First-principles data

## MgCd<sub>2</sub>Te<sub>3</sub> [P3m1, no. 156], (0001) in-plane biaxial strain of +2%
PBEsol results
lattice constant a: 4.675 Å
lattice constant c: 11.00 Å
density: 5.037 g/cm³
mean distance to the nearest neighbour: 2.810 Å
shortest distance from Te to its first shell of neighbours: 2.791 Å
longest distance from Te to its first shell of neighbours: 2.839 Å

## alpha-molybdenum ditelluride, (0001) in-plane biaxial strain of -2%
HSE06@PBE results
calculated smallest direct gap: 1.527 eV
experiment: MoTe2 (P63/mmc): smallest direct gap = 1.06 eV (roughly, as the A exciton's energy, at an unstated temperature, by spectroscopic ellipsometry, on exfoliated multilayer flakes)

## Sc<sub>3</sub>AlN<sub>4</sub> [C2/m, no. 12]
PBE0 results
calculated smallest direct gap: 3.133 eV

## brookite (titanium dioxide), (010) in-plane biaxial strain of +1.6%
GFN1-xTB (tight binding) results
remark: doubtful
mean electron mass: 2.88 m_e
experiment: unstrained TiO2 (anatase, I41/amd): electron mass = 1 m_e (approximate)

## Ba<sub>2</sub>SrTi<sub>3</sub>O<sub>9</sub> [Cmmm, no. 65], +1.2% strain applied along the [100] axis
rigid-ion Morse (force field) results
energy relative to the unstrained cell: 1.300 meV/atom
uniaxial stress, positive in tension: 2.762 GPa

## GaAlAs<sub>2</sub> [P3m1, no. 156], (0001) in-plane biaxial strain of +2.4%
revPBE+SOC results
mean electron mass: 0.13 m_e

## gadolinium niobate (GdNbO<sub>4</sub>) [I4<sub>1</sub>/amd, no. 141]
r²SCAN results
largest spin moment on one atom: 6.752 μB

## Se<sub>5</sub>Te [C2, no. 5]
PBE+D3(BJ) results
volume: 25.6 Å³/atom